## orthorhombic Nb3VS8 [Pmm2]
DFT-LDA results
density of electronic states g(E) within roughly 0.4 eV on either side of the Fermi level: 0.694 states/eV per atom
spin polarization near the Fermi level: -2.18 %
highest spin magnetic moment among all atomic sites: 0.346 μ_B

## hexagonal ordered MnSe0.5Te0.5 [P-6m2]
PET-OMat-S (machine-learned potential) results
lowest zone-center optical phonon frequency (negative if imaginary): 108.6 cm-1

## orthorhombic ZnCoNiO4 [Imma]
HSE06 hybrid DFT results
net magnetic moment μ: 0.14 μB/atom

## orthorhombic RuIr2NbO8 [Cmm2]
DFT (PBEsol) results
formation energy per atom: -1.42 eV atom⁻¹

## monoclinic GeSi2N4 [P21/m], +1.6% biaxial strain in the (001) plane, other dimensions held
HSE06@PBE results
calculated E_gap: 4.63 eV

## AgBiO2 [P4mm]
DFT (PBE) results
formation energy per atom: -0.55 eV atom⁻¹

## trigonal ZnPbSSe [P3m1]
DFT (PBEsol) results
remark: doubtful
hole conductivity effective mass (directional harmonic mean): 0.556 mₑ

## monoclinic WPt6Al6 [Cm], -3% biaxial strain in the (001) plane, other dimensions held
PET-OMat-S (machine-learned potential) results
strain energy: 33.48 meV atom⁻¹
direction-averaged in-plane stress σip (positive for tension): -11.76 GPa

## tetragonal SrTiO3
SevenNet-l3i5+D3(BJ) (machine-learned potential) results
cell volume per atom: 12.0 Å3/atom
experimental value: volume = 11.84 Å³/atom (diffraction)

## orthorhombic Li2SrTaNbSe7 [Cmmm]
DFT (PBEsol) results
formation energy per atom: -0.88 eV atom⁻¹

## B2 NiMn [Pm-3m], +1.5% shear strain between [001] and [110]
DFT (PBEsol) results
density of electronic states g(E) within roughly 0.2 eV on either side of the Fermi level: 0.764 states/eV per atom
spin polarization near the Fermi level: -65.89 %
highest spin magnetic moment among all atomic sites: 3.332 μ_B
strain energy: 0.977 meV atom⁻¹
shear stress component: 1.774 GPa

## trigonal NbWSe2Te2 [P3m1], -3% biaxial strain in the (0001) plane
rev-vdW-DF2 results
cell volume per atom: 22.6 Å3/atom